Calculated properties

FeCuP2O6 [R3]
functional: GGA-PBEsol
maximum atom-resolved spin moment: 3.741 Bohr magnetons

triclinic GaAlZn2Ag2Se6 [P1], -1.5% [010] uniaxial strain
functional: HSE
calculated band gap: 1.30 eV

rhombohedral PtNiO3 [R-3]
functional: MACE-MPA-0 (machine-learned potential)
volume per atom: 11.0 Å³ per atom

monoclinic ZnN6 [C2], pressurized to 2 GPa
functional: TPSSh
calculated band gap: 4.19 eV

orthorhombic Al5NiWTa [Pmm2]
functional: GGA-PBEsol
E_form: -0.24 eV per atom

rhombohedral Pb4GeS4Se [R3m]
functional: HSE
calculated minimum direct band gap: 0.844 eV

Al2SSeTe [P1]
functional: HSE
threshold energy for strong absorption (10 per micrometer): 3.900 eV
R at 589 nm: 18.42 %
optical constant n at 589 nm: 2.504
extinction coefficient κ (λ = 589 nm): 0.000
optical constant n at 193 nm: 2.702
extinction coefficient κ (λ = 193 nm): 1.937

trigonal ZnHg2SeTe2 [P3m1]
functional: MACE-MPA-0 (machine-learned potential)
elastic stiffness constant C44: 13.22 GPa
Poisson's ratio (Voigt–Reuss–Hill average): 0.333
speed of sound (longitudinal, polycrystalline): 2.933 km s⁻¹
S-wave velocity of the polycrystalline material: 1.469 km s⁻¹
Debye temperature ΘD from the average sound velocity: 153.7 K

monoclinic GaAl3O4 [C2]
functional: MS2
remark: doubtful
conduction-band effective mass: 0.91 m₀

tetragonal TiGeO4 [I-4], constrained to the SiGeO4 lattice
functional: HSE
threshold energy for strong absorption (10 per micrometer): 6.715 eV
R at 589 nm: 6.685 %
optical constant n at 589 nm: 1.697
extinction coefficient κ (λ = 589 nm): 0.000
optical constant n at 193 nm: 2.221
extinction coefficient κ (λ = 193 nm): 0.034

Mg3Y2CuAu [Amm2]
functional: r²SCAN
unit cell dimension a: 3.548 Å
b lattice parameter: 4.450 Å
unit-cell edge length c: 20.61 Å
mass density: 5.218 g/cm3
avg. NN distance rNN: 2.881 Å
minimum distance from Y to its nearest neighbors: 2.952 Å

orthorhombic CdK2Ge [Cmcm], pressurized to 1 GPa
functional: r2SCAN50
calculated minimum direct band gap: 2.405 eV

hexagonal ZnMgSe2 [P-6m2], +3% [0001] uniaxial strain
functional: DFT-LDA
volume per atom: 23.2 Å³ per atom

hexagonal GaS
functional: CHGNet 0.3.0+D3(BJ) (machine-learned potential)
remark: doubtful: it relaxed to a cell whose proportions differ from the given one's by over 8%
volume per atom: 20.7 Å³ per atom
measured: volume 21.57 Å³/atom (diffraction)

rhombohedral Cu4MgP2 [R-3m]
functional: BEEF-vdW
remark: doubtful: it includes the strain energy of another functional's geometry
E_form: -0.14 eV per atom

Ba2AlO3Br [P4/nmm]
functional: r²SCAN
E_form: -2.99 eV per atom

monoclinic SnGeSi7C3 [Cm]
functional: r²SCAN
minimum distance from C to its nearest neighbors: 1.875 Å
longest C–neighbour distance in the first coordination sphere: 2.098 Å

monoclinic SrSbO3 [C2/m], constrained to the SrBiO3 lattice
functional: HSE
threshold energy for strong absorption (10 per micrometer): 2.747 eV
R at 589 nm: 18.38 %
optical constant n at 589 nm: 2.501
extinction coefficient κ (λ = 589 nm): 0.000
optical constant n at 193 nm: 2.237
extinction coefficient κ (λ = 193 nm): 0.869

orthorhombic C3H5N3O8 [Cmc2_1], pressurized to 2 GPa
functional: r2SCAN+D3(BJ)
remark: doubtful: two programs disagree under rVV10
conduction-band effective mass: 6.37 m₀

Ru3Ge [Fm-3m]
functional: WC
density of electronic states g(E) within roughly 0.2 eV on either side of the Fermi level: 1.389 states/eV per atom
average Fermi velocity: 2.271 10⁵ m/s
degree of spin polarisation around EF: 6.65 %
maximum atom-resolved spin moment: 0.912 Bohr magnetons

orthorhombic Sn [Cmcm], (001) in-plane biaxial strain of -1.5%
functional: r²SCAN
unit cell dimension a: 4.571 Å
b lattice parameter: 12.71 Å
unit-cell edge length c: 15.43 Å
mass density: 5.277 g/cm3
avg. NN distance rNN: 2.803 Å
minimum distance from Sn to its nearest neighbors: 2.795 Å
measured: unstrained Sn (white tin (β, body-centred tetragonal), I41/amd): density 7.3 g/cm³

trigonal IrRu2O6 [P-3m1], (0001) in-plane biaxial strain of -1.6%
functional: r²SCAN
(0001) out-of-plane strain: 2.201 %

orthorhombic GaHg2CuS4 [Fmm2]
functional: GGA-PBEsol
ΔE relative to the I-4 configuration: 15.01 meV/atom

tetragonal AgCs5O2Te [P4/mmm]
functional: GGA-PBEsol
calculated band gap: 1.19 eV